{"formula": "C14H12O8S4", "sg": "P-1, triclinic", "case": "[001] axis strained uniaxially by -0.5%", "xc": "r²SCAN+D3(BJ)", "remark": "doubtful", "mean electron effective mass [electron masses]": 3.14}
{"formula": "ordered AlGaSe1.5Te1.5", "sg": "P2/m, monoclinic", "xc": "r²SCAN+D4", "density of states within about 0.2 eV of the Fermi level [states/eV per atom]": 0.242}
{"formula": "ordered Zn1.5Cd0.5GaNO2", "sg": "P1, triclinic", "case": "[100] axis strained uniaxially by +1.5%", "xc": "r²SCAN", "lattice constant a [Å]": 5.401, "lattice constant b [Å]": 5.616, "lattice constant c [Å]": 5.669, "density [g/cm³]": 5.986, "mean distance to the nearest neighbour [Å]": 1.946, "shortest distance from N to its first shell of neighbours [Å]": 1.884}
{"formula": "Sc3CoRh2Pt6", "sg": "C2/m, monoclinic", "xc": "HSE06", "volume [Å³ per atom]": 15.3}
{"formula": "BiSb3P4Se4", "sg": "P1, triclinic", "xc": "rVV10", "density [g/cm³]": 4.835, "mean distance to the nearest neighbour [Å]": 2.414, "lattice constant a [Å]": 6.375, "lattice constant b [Å]": 7.504, "lattice constant c [Å]": 8.335, "mean distance from the Se site to its first shell of neighbours [Å]": 2.331}
{"formula": "CsCl-type MnRh", "xc": "r²SCAN", "volume [Å³ per atom]": 13.8, "measured": "volume 14.10 Å³/atom (diffraction)"}
{"formula": "CaCoAgSi2", "sg": "I-4m2, tetragonal", "case": "fixed CaCoCuSi2 cell", "xc": "r²SCAN", "elastic constant C13 [GPa]": 121.1, "elastic constant C33 [GPa]": 270.9, "elastic constant C44 [GPa]": 84.33, "largest spin moment on one atom [μB]": 1.296, "Poisson's ratio (Hill average)": 0.287, "longitudinal speed of sound in a polycrystal [km/s]": 6.684}
{"formula": "MnGa2Se4", "sg": "I-4", "case": "+1% uniaxial strain along [001]", "xc": "HSE06", "mean transverse strain [%]": -0.393}
{"formula": "C12H14N4O2", "sg": "P21/c, monoclinic", "xc": "rVV10", "remark": "doubtful", "hole mass (harmonic mean over directions) [m_e]": 6.624}
{"formula": "monoclinic ferrocene (C10H10Fe)", "case": "at a pressure of 1 GPa", "xc": "rVV10", "remark": "doubtful", "hole mass (harmonic mean over directions) [m_e]": 9.319}
{"formula": "UFeS3", "sg": "Cmcm", "xc": "PBEsol", "net magnetic moment [μB per atom]": 0.40}
{"formula": "In2O3", "sg": "Cmc21, orthorhombic", "case": "-1.5% equibiaxial strain in (001)", "xc": "r²SCAN+rVV10", "computed band gap [eV]": 1.69, "measured": "unstrained In2O3 (cubic bixbyite, Ia-3): band gap 2.9 eV (indirect)"}
{"formula": "CaCu2HfS4", "sg": "I222, orthorhombic", "case": "at a pressure of 3 GPa", "xc": "WC", "volume [Å³ per atom]": 18.7}
{"formula": "Y5Cu4Ga", "sg": "P4/mmm", "case": "+2.4% uniaxial strain along [001], other dimensions held", "xc": "PET-MAD-S 1.6 (machine-learned potential)", "energy relative to the unstrained cell [meV/atom]": 4.134, "uniaxial stress, positive in tension [GPa]": 2.559}
{"formula": "Zr2IrGa3", "sg": "R-3m, rhombohedral", "xc": "HSEsol", "computed band gap [eV]": 0.00}
{"formula": "ordered LaP0.5As0.5", "sg": "P4/mmm, tetragonal", "xc": "PBEsol", "formation energy [eV per atom]": -1.54}